DFT results

Task: estimate the LDA (VWN) result for Mn2FeGa [P4/mmm].
Answer: net magnetic moment μ 1.4 μ_B/atom
When Mn2FeGa (tetragonal Heusler (D0_22-type), I4/mmm) is measured, the saturation moment per atom is 0.1775 μB (5 K, magnetometry).